Computed values

formula, symmetry, system, experimental value, functional, remark, result
reaction 2 Ni(acac)2(g) + 1/2 Si2Cl6(g) + 7/2 H2(g) → Ni2Si(s) + 4 CH3C(O)CHCCH2(g) + 3 HCl(g) + 4 H2O(g), -, acac: acetylacetonate, -, ωB97M(2) with measured sublimation enthalpies and rev-vdW-DF2's formation energy of the solid, the same calculation in ωB97M-V missed its lab check, Δ_rH(298 K) 7.83 eV
orthorhombic BaNi2Si2, "Cmcm, orthorhombic", axes b < a < c, "a = 6.5, b = 5.35, c = 11.33 Å (diffraction, on the paper's own axes)", r2SCAN, -, lattice parameter a 6.448 Å; lattice constant b 5.327 Å; lattice constant c 11.485 Å
zinc blende SiGe, -, "substitutional N on the Si site, an ordered alloy, charge 0, spin 1/2, about Td symmetry, nucleus: Ge with 4 Si at 2.40 to 2.41 Å, 8.05 Å from the atom with the most spin, mean of 12 alike", -, r²SCAN on HSE06 geometries, "rough, as it's sensitive to the k-mesh; the isotropic part lacks core polarization", isotropic component of the germanium-73 hyperfine tensor -4.54 MHz; ⁷³Ge dipolar hyperfine constant T (A∥ = a_iso + 2T) -0.11 MHz
"otherwise H-covered Si(001)-2×1, with one Sb atom just under the site", -, "reaction SiH2Cl2(g) → SiH2Cl* + Cl* (dissociative adsorption) at the two atoms of one dimer (bare Si and bare Si), 2.36 nm² cell", -, r²SCAN+rVV10, -, formed Si-Si bond length in the final state (FS) 2.33 Å; length of the newly formed Cl-Si bond in the product 2.09 Å
cubic Al, "Fm-3m, cubic", "migration of the Ag(Al)–Va(Al) pair, path: the lowest for long-range travel", -, PBEsol, -, E_mig 0.59 eV
reaction Ti(NH2)(Cp)* → TiCp(NH)* + H* on N/Ti-terminated TiN(100), -, -, -, r²SCAN+rVV10//rev-vdW-DF2, the same calculation in rev-vdW-DF2 missed its lab check, activation energy from the adsorbed reactant 1.08 eV
amorphous SiO2 surface bearing 4.1 OH groups per nm², -, "reaction OH* + Hthd → thd* + H2O (Hthd = 2,2,6,6-tetramethyl-3,5-heptanedione (enol)), 1.45 nm² cell", -, rev-vdW-DF2//r²SCAN+rVV10, not checked against measurements; one patch of a glass that a learned potential made; the slab has a lower form, reaction energy from the separated reactants to the adsorbed products -0.45 eV; net reaction energy with reactants and products at infinite separation -0.11 eV; gaseous product desorption energy 0.34 eV
"•Si≡(Ge,O,Si) dangling bond near the interface of the HfO2/SiO2/Si0.5Ge0.5(001) stack with the Si0.5Ge0.5 strained to Si", -, "0.4 Å into the Si0.5Ge0.5 from interface 4, the lower (001) face of Si0.5Ge0.5 against SiO2", -, HISS, one site in one model; the same calculation in HSE06 failed its lab check on Si and SiC, Fermi level position above the Si0.5Ge0.5 VBM where the stable charge state changes between 0 and -1 0.84 eV
amorphous phase of In-Ga-Zn-O with 10:1:1 cation stoichiometry, -, "mean spectrum of 32 random O atoms, defect-free, 1 eV broadening, energy scale calibrated to ZnO's measured peak", -, r²SCAN with a full core hole, such values missed their lab check; a learned potential made the glass, leading-edge position of the O K-edge XAS at σ_abs = 0.25 Mb 531.40 eV; spectral centroid E_c of the oxygen K-edge absorption in the range 528 to 548 eV 538.31 eV; O K-edge XANES peak energy (peak 1 of 2) 533.3 eV; energy of the 2nd of 2 maxima in the oxygen K-edge X-ray absorption spectrum 538.1 eV
low-density amorphous InGaZnO4 (5.53 g/cm³), -, "O atom (bonded to 1 In and 2 Ga at 1.82 to 2.10 Å), defect-free, quenched sample 8", -, r²SCAN with semicore states, such values missed their lab check; a learned potential made the glass, oxygen-17 quadrupolar coupling C_Q 5.55 MHz
"Ni(PF3)4(ads) → Ni(PF3)3(ads) + PF3(ads) on NiAl(110) (Al/Ni termination, Al precoverage 12.2 nm⁻²)", -, 1.64 nm² cell, -, RPBE//rev-vdW-DF2, "the reactant is unbound in this method, so this means little", activation energy from the adsorbed reactant 1.60 eV
"thermal ABC-type ALD of IrAl (A = IrF6, B = Al(CH3)2Cl, C = H2) on Al/Ir-terminated IrAl(110)", -, "doses: 10 Pa for 2 s then 100 Pa for 10 s then 100 Pa for 10 s, with 5 s purges", -, a mean-field microkinetic model on optB88-vdW//rev-vdW-DF2 (worse than guessing on published processes), "this model missed its lab check; saturation is unsure, as dense layers rebuild the surface; no growth of IrAl, with solid AlF3 favoured; that may be false, as this functional puts deposition too far uphill; not yet steady; a gap in growth may be false, as a full layer can jam in the model", net Al GPC at 100 °C -0.016 atoms/nm²; net Ir GPC at 100 °C 0.00 atoms/nm²; net Al GPC at 200 °C -0.054 atoms/nm²; net Ir GPC at 200 °C 0.011 atoms/nm²
"(OH + H)/Si(100)-(2×1) (one pair per dimer, all OH on one side of the row)", -, "C atom (in C6H10; bonded to 3 H and C; one of 2 alike) of reacted 3-hexyne (inserted into a surface Si-Si bond), coverage 0.85 per nm²", -, PBEsol ΔSCF on r²SCAN+rVV10 geometries, other products may be lower, carbon 1s ionisation energy referred to the adsorbate-free surface's vacuum level after calibration against a single measured line 289.39 eV
H interstitial in amorphous In-W-O (In:W = 5:1), -, "charge -1, with H bonded to In at 1.89 Å, In at 1.96 Å, and 2.21 Å from the nearest O", -, r2SCAN, a learned potential made the glass; this method's wavenumbers just missed their lab check, highest harmonic wavenumber of H 1269 cm-1; Bader charge on H -0.40 e
amorphous phase of In-Ga-Zn-O with 3:1:1 cation stoichiometry, -, "O atom (bonded to 2 In and 1 Ga at 1.90 to 2.32 Å), defect-free, quenched sample 4", -, LAK on r²SCAN geometries, such values missed their lab check; a learned potential made the glass, oxygen-17 quadrupolar coupling C_Q -3.52 MHz
"chlorine incorporated in place of oxygen in an amorphous oxide of In, Ga and Zn in the atomic ratio 1:1:4", -, "at an O site originally bonded to Ga at 1.85 Å, Ga at 1.85 Å, Zn at 1.92 Å, Fermi level at the conduction band minimum, against ½Cl2 and ½O2", -, HSE06, a learned potential made the glass; not checked against measurements; one site in one model, energy of formation for charge state +1 2.44 eV